Computed values

## InBNAs in P-6m2, no. 187
PBE+D3(BJ) results
remark: without LO-TO splitting
highest optical phonon frequency at Γ: 730 cm⁻¹

## NiAs-type MoN in P63/mmc
DFT-LDA results
remark: doubtful
bulk modulus K: 387 GPa
experiment: MoN (hexagonal delta, P63mc): bulk modulus 335 GPa (powder, synchrotron XRD in diamond-anvil cell)

## zirconium orthosilicate in P2, no. 3
DFT (PBE) results
⟨d⟩ from the Zr site to its 4 NNs: 1.964 Å

## La4Hf3O12 in R-3, no. 148
MACE-MPA-0 (machine-learned potential) results
elastic stiffness constant C44: 74.62 GPa
isotropic Poisson ratio (VRH): 0.287
speed of sound (longitudinal, polycrystalline): 5.467 km/s
transverse elastic wave velocity in the polycrystal: 2.987 km/s
Debye characteristic temperature from elastic data: 413.7 K

## SnPtS4 in P2/m, no. 10, (100)-plane biaxial strain: +2%
HSE06@PBE results
calculated E_g: 1.02 eV

## ε-indium(II) selenide, (0001)-plane biaxial strain: -2%
PBE+D3(BJ) results
cell volume per atom: 28.3 Å³/atom

## MnPtNi6 in Pmm2, no. 25
DFT-LDA results
magnetization M: 0.89 μB per atom

## GeBiTe2 in R-3m, no. 166, P2/m chemical order, 50% hetero-pairs
DFT (PBEsol) results
cell volume per atom: 28.4 Å³/atom